Simulation summary

Mn2Si4O11 (P-1) / r2SCAN+U+rVV10 / average volume per atom 13.6 Å³ per atom
Mn2Sc2Se5 (Cm) / r2SCAN+rVV10 / average volume per atom 21.9 Å³ per atom
LiCa4La6V6O26 (P-3) / r²SCAN / average volume per atom 14.2 Å³ per atom
BaZnPtTe3 (Pnma) / r²SCAN / average volume per atom 33.0 Å³ per atom
Hf2Ag3B3 (Amm2) / r²SCAN / average volume per atom 13.4 Å³ per atom
AlGe3MoN5 (P-1) / r²SCAN / average volume per atom 12.3 Å³ per atom
CaIrO3F (P21/c) / r²SCAN / average volume per atom 12.7 Å³ per atom
beta-TeO3 / r2SCAN+rVV10 / average volume per atom 11.3 Å³ per atom; vs measured: volume 11.35 Å³/atom (diffraction)
ilmenite AgBiO3 / r2SCAN+rVV10 / average volume per atom 14.4 Å³ per atom; vs measured: volume 14.81 Å³/atom (diffraction)
Cu2Se (P41212) / r2SCAN+rVV10 / average volume per atom 16.4 Å³ per atom; vs measured: Cu2Se (F-43m): volume 16.60 Å³/atom (diffraction)
BeB2O4 (I-4) / r²SCAN / average volume per atom 6.9 Å³ per atom
ZrNbMn3Si (P-3m1) / r²SCAN / average volume per atom 14.8 Å³ per atom